Calculations on Fr<sub>2</sub>TiCl<sub>6</sub> (Fm-3m, cubic) with r2SCAN yield a ΔH<sub>f</sub> of -2.1 eV atom⁻¹.
With RPA@r²SCAN, we obtain for Pt<sub>3</sub>Al (I4/mcm, tetragonal) a ΔH<sub>f</sub> of -0.7 eV atom⁻¹. In experiments on Pt3Al (P4/mbm), the formation enthalpy is -280 kJ/mol (quoted from the de Boer 1988 and Pretorius 1991 compilations).
Calculations on MgNb<sub>2</sub>Rh<sub>3</sub> (P4/mmm, tetragonal) with optB88-vdW yield a ΔH<sub>f</sub> of -0.5 eV atom⁻¹.
Calculations on Pb<sub>6</sub>SnSe<sub>7</sub> (R-3m, rhombohedral) with SOGGA11 (remark: doubtful: it includes the strain energy of another functional's geometry) yield a ΔH<sub>f</sub> of -0.5 eV atom⁻¹.
With LDA, we obtain for ordered CdSe<sub>0.4</sub>Te<sub>0.6</sub> (R3m, rhombohedral) a ΔH<sub>f</sub> of -0.4 eV atom⁻¹.
With MACE-MPA-0 (machine-learned potential), we obtain for Ti<sub>2</sub>PdNi<sub>3</sub>Al<sub>2</sub> (P-4m2, tetragonal) a ΔH<sub>f</sub> of -0.6 eV atom⁻¹.
Calculations on SrZnGeS4 (I-4) with LDA yield a ΔH<sub>f</sub> of -1.1 eV atom⁻¹.
Calculations on CaZrP<sub>2</sub>O<sub>8</sub> (P-3m1, trigonal) with PBEsol yield a ΔH<sub>f</sub> of -2.9 eV atom⁻¹.
With r²SCAN+SOC, we obtain for Sr<sub>2</sub>IrAuC (P4/mmm, tetragonal) a ΔH<sub>f</sub> of -0.5 eV atom⁻¹.
With r2SCAN, we obtain for CdRuNiPb (F-43m, cubic) a ΔH<sub>f</sub> of 0.3 eV atom⁻¹.
With PBEsol, we obtain for Zr<sub>3</sub>PbO<sub>8</sub> (P-43m, cubic) a ΔH<sub>f</sub> of -2.8 eV atom⁻¹.
Calculations on ScNiMg (P-62m, hexagonal) with optPBE-vdW yield a ΔH<sub>f</sub> of -0.3 eV atom⁻¹.
With r2SCAN, we obtain for ZrNbRuC (P-6m2, hexagonal) a ΔH<sub>f</sub> of -0.5 eV atom⁻¹.
With LDA, we obtain for FeCo<sub>2</sub>Ga<sub>4</sub> (I4/mmm, tetragonal) (remark: doubtful: it includes the strain energy of another functional's geometry) a ΔH<sub>f</sub> of -0.3 eV atom⁻¹.
Calculations on ordered Mg<sub>0.25</sub>Zn<sub>0.75</sub>S<sub>0.25</sub>Se<sub>0.75</sub> (Cm, monoclinic) with r2SCAN yield a ΔH<sub>f</sub> of -1.0 eV atom⁻¹.
Calculations on Co<sub>2</sub>ZrGe<sub>2</sub> (I4/mmm, tetragonal) with r²SCAN-L (remark: doubtful: it includes the strain energy of another functional's geometry) yield a ΔH<sub>f</sub> of -0.4 eV atom⁻¹.
Calculations on Ti<sub>2</sub>VC<sub>3</sub> (Immm, orthorhombic) with LDA yield a ΔH<sub>f</sub> of -0.8 eV atom⁻¹.
Calculations on Pb<sub>2</sub>Hg<sub>2</sub>ZnS<sub>5</sub> (I-4m2, tetragonal) with r2SCAN yield a ΔH<sub>f</sub> of -0.4 eV atom⁻¹.
With r2SCAN, we obtain for ordered Sn<sub>0.4</sub>Ge<sub>0.6</sub>Se<sub>0.4</sub>Te<sub>0.4</sub>S<sub>0.2</sub> (Cm, monoclinic) a ΔH<sub>f</sub> of -0.2 eV atom⁻¹.
With r2SCAN, we obtain for Sc<sub>2</sub>CuRh<sub>3</sub>Si<sub>4</sub> (C222, orthorhombic) a ΔH<sub>f</sub> of -0.9 eV atom⁻¹.
With vdW-DF3-opt1, we obtain for CdSn<sub>4</sub>Se<sub>5</sub> (I4/m, tetragonal) a ΔH<sub>f</sub> of -0.5 eV atom⁻¹.
With MACE-MPA-0 (machine-learned potential), we obtain for V<sub>2</sub>MoZn (P4/nmm, tetragonal) a ΔH<sub>f</sub> of 0.0 eV atom⁻¹.
With SCAN+rVV10, we obtain for YScP<sub>2</sub> (R-3m, rhombohedral) a ΔH<sub>f</sub> of -1.8 eV atom⁻¹.
With SCAN, we obtain for TiPt<sub>2</sub>Ni (P4/mmm, tetragonal) (remark: doubtful: it includes the strain energy of another functional's geometry) a ΔH<sub>f</sub> of -1.0 eV atom⁻¹.